Calculated properties

Task: estimate the DFT-LDA result for the (10-10) surface of SrRh2 (space group P63/mmc) (9.3 Å film) (remark: doubtful: it includes the strain energy of another functional's geometry).
Answer: surface energy per unit area 1.56 J/m^2

Q: What does r2SCAN meta-GGA give for Hf5TiSi6 (space group C2)?
A: The cell volume per atom is 16.6 Å3/atom.

Q: What does r2SCAN meta-GGA give for a neutral missing Cd atom (VCd) (site 1 of 2) in CdO (cadmium oxide) (space group P6_3mc) (32-atom cell) (remark: doubtful: the moment doesn't fit the electron count, so bands are partly filled on this k-mesh)?
A: The calculated occupied-unoccupied gap is 0.000 eV.

Q: What does SCAN+rVV10 give for the (001) surface plane of Hf2Ta2C3 (space group C2/m) (15.9 Å film)?
A: The workfunction is 3.97 eV.

Task: estimate the rVV10 result for a 2D slab of MnCoSe2 (space group P-4m2) (4 layers) (remark: doubtful).
Answer: avg. NN distance r_NN 2.387 Å, thickness between the outermost atoms 19.67 Å and average layer-to-layer distance 5.578 Å

Q: What does DFT (PBEsol) give for the (100) surface plane of HfCu4Zn4 (space group I4/mmm) (12.6 Å film)?
A: The workfunction is 4.76 eV.

Q: What does r2SCAN meta-GGA give for Re incorporated on the Cu sublattice (ReCu) in chalcopyrite CuBS2 (25% Re)?
A: The cell length c is 8.854 Å, the mean dopant–neighbour distance over the 4 closest atoms is 2.277 Å and the volumetric strain based on volume per atom is 0.403 %.

Task: estimate the HISS result for the (101) surface plane of Pt4Pd5Ge4 (space group I4/m) (3.7 Å film).
Answer: calculated electronic band gap 0.00 eV

Task: estimate the HSE06 hybrid DFT result for a neutral F interstitial (F_i) in La2NbO5 (space group I4/m) (32-atom cell) (remark: doubtful).
Answer: calculated largest gap near E_F 1.689 eV

Q: What does r2SCAN meta-GGA give for the (010) surface plane of CeRuSn (space group C2/m) (7.1 Å film)?
A: The surface energy per unit area is 1.22 J/m^2.

Q: What does r2SCAN meta-GGA give for Hf incorporated on the Pt sublattice (Hf_Pt) in L12 VPt3 (1 in 24)?
A: The substitution energy is -1.29 eV.

Task: estimate the HSE06 hybrid DFT result for Co incorporated on the Hg sublattice (CoHg) in cinnabar mercury telluride (16.7% Co).
Answer: calculated occupied-unoccupied gap 0.000 eV

Q: What does HSE06 hybrid DFT give for the (100) surface plane of In3Al2P5 (space group C2) (9.0 Å film)?
A: The calculated electronic band gap is 0.64 eV.
As measured, In3Al2P5 (alloy, P63mc) has a band gap of 2.23 eV (nanostructure, 300 K, photoluminescence).

Q: What does rVV10 give for a neutral missing S atom (VS) in LaCu2Bi2S2O4 (space group I4/mmm) (33-atom cell)?
A: The N(E) within ~0.4 eV of E_F is 0.258 states/eV per atom.

Q: What does MS-B86bl give for La substituting for Sr in SrPt3P (space group C2/m) (1 in 6) (remark: doubtful: it includes the strain energy of another functional's geometry)?
A: The substitution energy is -1.46 eV.

Task: estimate the r²SCAN+rVV10 result for the (110) surface plane of B2 ScIr (9.0 Å film).
Answer: surface energy per unit area 2.27 J/m^2

Task: estimate the r²SCAN+D3(BJ) result for P incorporated on the C sublattice (PC) (site 1 of 2) in ZrTi5C6 (space group C2/m) (1 in 18).
Answer: N(E) within ~0.4 eV of E_F 0.156 states/eV per atom

Task: estimate the HSE06+D3 result for InS (indium monosulfide) (space group R-3m).
Answer: electron effective mass m* 0.20 m_e
Experimentally, InS (orthorhombic, Pnnm) has an electron mass of 0.4 m_e.

Q: What does r²SCAN+D3(BJ) give for a 2D slab of TiSnS3Se (space group Cm) (1 layer) (remark: doubtful)?
A: The E_vac − E_CBM is 6.33 eV.

Task: estimate the DFT (PBEsol) result for PdPtSe4 (space group P2_1/c).
Answer: Debye temperature Θ_D from the average sound velocity 228.2 K

Task: estimate the r2SCAN meta-GGA result for a neutral V vacancy in V2WB6 (space group P6/mmm) (27-atom cell).
Answer: N(E) within ~0.4 eV of E_F 0.337 states/eV per atom

Q: What does HSE06 hybrid DFT give for the (101) surface plane of PdAgSn4 (space group P4/mmm) (11.4 Å film) (remark: doubtful)?
A: The N(E) within ~0.2 eV of E_F is 0.379 states/eV per atom.

Task: estimate the r2SCAN meta-GGA result for Pt substituting for Cu (site 3 of 4) in NiCu3 (space group R-3m) (4.17% Pt).
Answer: N(E) within ~0.4 eV of E_F 0.614 states/eV per atom

Task: estimate the r2SCAN meta-GGA result for Sn incorporated on the Sb sublattice (SnSb) in double perovskite Ba2ScSbO6 (1 in 4) (remark: doubtful).
Answer: net magnetic moment of the simulation cell (spin only) 0.330 Bohr magnetons and highest spin moment of any atom 0.031 Bohr magnetons

Task: estimate the WC result for a neutral missing Ni atom (VNi) (site 1 of 2) in Ni2AgCuAl6 (space group P3m1) (40-atom cell).
Answer: N(E) within ~0.4 eV of E_F 0.221 states/eV per atom

Task: estimate the MACE-MPA-0 (machine-learned potential) result for the (110) surface of Ru4AuAl5 (space group P4/mmm) (8.6 Å film).
Answer: surface energy per unit area 1.90 J/m^2

Q: What does r2SCAN meta-GGA give for Pb incorporated on the Mg sublattice (PbMg) (4-fold site) in Mg3BN3 (magnesium boron nitride) (space group P6_3/mmc) (1 in 18)?
A: The calculated largest gap near E_F is 1.599 eV and the calculated occupied-unoccupied gap is 1.599 eV.

Q: What does N12 give for Zn incorporated on the Na sublattice (ZnNa) (site 2 of 2) in KNa2BiBr6 (space group R3) (1 in 6) (remark: doubtful: the moment doesn't fit the electron count, so bands are partly filled on this k-mesh)?
A: The calculated largest gap near E_F is 2.543 eV and the calculated occupied-unoccupied gap is 0.000 eV.

Q: What does DFT (PBEsol) give for La3Se2S (space group P-3m1)?
A: The N(E) within ~0.4 eV of E_F is 0.578 states/eV per atom.

Q: What does r2SCAN meta-GGA give for the (001) surface plane of Hf4TaN4 (space group I4/m) (9.1 Å film)?
A: The surface energy per unit area is 1.77 J/m^2.

Q: What does HISS give for AgGaSTe (space group Cc)?
A: The calculated minimum direct band gap is 1.992 eV.

Q: What does MACE-MPA-0 (machine-learned potential) give for a neutral missing O atom (VO) (next to 2 Al and 1 In) in In2GaAlO6 (space group P1) (30-atom cell, from the pure elements)?
A: The formation enthalpy is 3.89 eV.